ordered TiGe0.5Si1.5 [P2, No. 3] by DFT (PBEsol) → mean density of states in a window of roughly ±0.4 eV centred on EF 0.352 states/eV per atom
InGaPSb [P3m1, No. 156], (11-20)-oriented surface, 8.4 Å film by DFT (PBEsol) → surface energy γ 0.25 J m-2
ZrHf5C3N3 [Cm] by DFT (PBE) → volume 12.2 Å³ per atom
Li2SnN2 [P-3m1, No. 164], (11-20)-oriented surface, 8.1 Å film by PBE+D3(BJ) → calculated lowest direct band-gap energy E_dir 0.726 eV
Ga2AlAs3 [Cm, No. 8], neutral As vacancy defect (next to 1 Al and 3 Ga), 30-atom cell by rSCAN → net magnetic moment of the simulation cell (spin only) 1 μ_B, largest single-site spin moment (m_max) 0.162 μ_B
GeSb2Te4 [R3m, No. 160] by r2SCAN meta-GGA (remark: doubtful: it includes the strain energy of another functional's geometry) → formation enthalpy -0.09 eV per atom; vs observed: GeSb2Te4 (phase not stated): formation enthalpy = -92 kJ/mol
HfGeO4 [C2/m] by DFT (PBE) → harmonic mean of the directional hole effective masses 2.340 mₑ
ZnCdTe2 [I-42d], (110) surface, 4.5 Å film by DFT (PBEsol) → mean distance to the closest neighbouring atom 2.616 Å, slab thickness between the outermost nuclei 2.958 Å, separation of the closest pair of atoms 2.562 Å
ordered SnS1.75Te0.25 [P3m1, No. 156] by DFT-LDA → mean density of states in a window of roughly ±0.4 eV centred on EF 0.157 states/eV per atom
HfTa2C3 [Immm], (001) surface, 4.8 Å film by DFT (PBEsol) → calculated bandgap 0.00 eV
WCu [P4/mmm, No. 123], (110)-oriented surface, 14.9 Å film by DFT (PBE) → surface energy γ 2.47 J m-2
CsAs4F13 [I-4, No. 82] by DFT (PBEsol) → unit-cell parameter a 9.572 Å, unit-cell parameter c 6.692 Å; vs observed: a = 9.568, c = 6.726 Å (200 K, diffraction)
1T-TaSe2 [P-3m1, No. 164], freestanding sheet, 2 layers by optB88-vdW → vacuum work function 4.85 eV; vs observed: TaSe2 (P63/mmc): work function = 5.5 eV (film, 4 layers, in-situ ultraviolet photoemission)
Ti3CrCN3 [Cm, No. 8] by DFT (PBEsol) → volume 9.2 Å³ per atom
HfTa4Nb2C7 [R3m, No. 160], P at the C position (site 2 of 7), 4.76% P by r2SCAN meta-GGA → mean density of states in a window of roughly ±0.4 eV centred on EF 0.297 states/eV per atom
ordered Zr0.5Ti0.5O2 [P2/c, No. 13], (001)-oriented surface, 7.6 Å film by DFT (PBEsol) → ionization potential (IP) 6.17 eV
NaSbO2 [C2/c, No. 15], (001)-oriented surface, 8.7 Å film by r2SCAN meta-GGA → ionization potential (IP) 4.78 eV
As3P [R-3m, No. 166], (10-11)-oriented surface, 5.4 Å film by DFT (PBEsol) → conduction band minimum below the vacuum level 3.92 eV
Ag3As [P6_3/mmc, No. 194], (0001)-oriented surface, 9.6 Å film by PW91 → calculated bandgap 0.00 eV
ordered Sn0.5Ge0.5 [P6_3mc, No. 186] by DFT (PBEsol) → unit-cell parameter a 4.311 Å, unit-cell parameter c 7.093 Å, ρ_calc 5.567 g/cm3, mean distance to the closest neighbouring atom 2.643 Å, Sn–neighbour distance averaged over the 4 closest atoms 2.646 Å
Li2PdH4 [I4/mmm, No. 139], (101)-oriented surface, 11.0 Å film by DFT (PBE) → ionization potential (IP) 5.49 eV
SiAl2 [I4/mmm], Ni substituting for Al, 1 in 18 by DFT (PBE) → mean density of states in a window of roughly ±0.4 eV centred on EF 0.402 states/eV per atom
CsRbTeSe4 [Cm] by SevenNet-0 (machine-learned potential) (remark: doubtful: it relaxed to a cell whose proportions differ from the given one's by over 8%) → formation enthalpy -0.66 eV per atom
ordered Ge0.5Si0.5O2 [Pmn2_1, No. 31], (100)-oriented surface, 4.2 Å film by revPBE+D3(BJ) → ionization potential (IP) 7.14 eV